DFT results

As measured, undoped SrHfO3 (cubic perovskite, Pm-3m) has a band gap of 6.1 eV. An Ir_{Sr} center (4-fold site) in strontium hafnate (SrHfO3) (space group Cmcm) (substituted fraction x = 1/8) was studied in N12 (remark: doubtful), where its calculated largest E_g near the Fermi energy equals 1.357 eV. Within DFT (PBEsol), HgS3Zn2 (space group P2_1) (remark: doubtful: it relaxed to a cell whose proportions differ from the given one's by over 8%) is found to have an effective mass of electrons of 0.12 m_e. A B_{Ga} center (site 1 of 3) in ordered Ga0.5Al0.5P0.25As0.75 (space group Cm) (12.5% B-doped) was studied in hybrid DFT (HSE06), where its calculated largest E_g near the Fermi energy equals 1.857 eV and its calculated E_gap (HOMO-LUMO) equals 1.857 eV. Within DFT (r2SCAN), FeNb3Ni (space group Fmmm) is found to have an enthalpy of formation of 0.14 eV/atom. BrI2Na3(110) surface (space group I4/mmm) (15.7 Å thin film) was studied in hybrid DFT (HSE06), where its surface formation energy equals 0.09 J m-2. Within rVV10, a V_{Hf}^× center (site 3 of 3) in ordered Hf0.6Ti0.4S0.4Se1.6 (space group P3m1) (45 atoms per supercell, pure elements as reference) is found to have a formation energy E_f of 6.56 eV. Within HSE12+SOC, La2N2Pt(110) surface (space group I4/mmm) (10.5 Å thin film) is found to have an electron affinity (EA) of 2.65 eV. FeNTi3 (space group Cmcm) was studied in DFT (r2SCAN), where its enthalpy of formation equals -0.89 eV/atom. The (110) surface of V2WRh (space group P4/mmm) (4.3 Å film) was studied in HISS+SOC, where its calculated bandgap energy equals 0.00 eV. ordered Hf0.25Zr0.75N (space group P4/mmm) was studied in PET-OMAD-S (machine-learned potential), where its B_0 equals 251 GPa. When BiFeO3 (R3c) is measured, the ordered moment is 4.11 μB (rhombohedrally distorted perovskite, single crystal, for Fe). Within HLE16, rhombohedral BiFeO3 (space group R3c) is found to have a highest spin moment of any atom of 3.894 μB. A Se_{P} center (site 5 of 5) in Ba2IP7 (space group P2_1/m) (substituted fraction x = 1/28) was studied in TASK, where its calculated E_gap (HOMO-LUMO) equals 0.536 eV. Within DFT (PBEsol), a (001) film of MgCu4P2 (about 9 Å thick (on the ordered crystal's own axes), with Hg for the outermost Mg) is found to have a vacuum work function of 4.75 eV. A Co_{Ni} center (4-fold site) in CaGa2La2Ni4 (space group C2/m) (substituted fraction x = 1/12) was studied in SOGGA (remark: doubtful: it includes the strain energy of another functional's geometry), where its ΔE_sub equals 0.56 eV. Within r2SCAN+SOC, the (10-10) surface of LaIr (space group P63/mmc) (3.8 Å film) is found to have a calculated bandgap energy of 0.00 eV. S2W3 (space group I4/mmm) was studied in TPSS, where its calculated bandgap energy equals 0.00 eV. Within hybrid DFT (HSE06), In2PdSc(001) surface (space group Cmcm) (14.5 Å thin film) (remark: doubtful: it includes the strain energy of another functional's geometry) is found to have a surface formation energy of 1.32 J m-2. Within DFT (PBEsol), a film with its surfaces parallel to the (110) planes of ordered Mg0.8Zn0.2Ag (approximately 9 Å thick, with Cd on the outermost Mg sites) (remark: doubtful) is found to have a density of states N(E) averaged over approximately E_F ± 0.2 eV of 0.288 states/eV per atom. Within PBEsol+DMFT, a film with its surfaces parallel to the (110) planes of Al2Co3Mg (approximately 8 Å thick, with Tl on the outermost Al sites) is found to have a calculated bandgap energy of 0.00 eV. Measurements on bulk InSe (phase not stated) find a band gap of 1.2 eV. The (001) surface of rock-salt InSe (space group Fm-3m) (14.5 Å film) was studied in vdW-DF-cx, where its calculated bandgap energy equals 0.00 eV. A P_{Se} center (site 3 of 3) in ordered GaSe0.75S0.25 (space group Pmc2_1) (substituted fraction x = 1/12) was studied in PET-OMAD-S+D3(BJ) (machine-learned potential), where its ΔE_sub equals 1.21 eV. Within DFT (PBEsol), the (100) surface of Ti3B4 (space group Immm) (4.5 Å film) is found to have a density of states N(E) averaged over approximately E_F ± 0.2 eV of 0.705 states/eV per atom. O8Ti2VW(100) surface (space group Cmmm) (9.8 Å thin film) was studied in optPBE-vdW (remark: not the ground state), where its net magnetic moment μ equals 0.24 Bohr magnetons per atom. Within vdW-DF3-opt1, BiIrP (space group P2_1/c) (remark: doubtful: the gap is so narrow that the bands may be crossed or inverted) is found to have a calculated smallest valence-to-conduction band gap at the same k-point of 0.254 eV.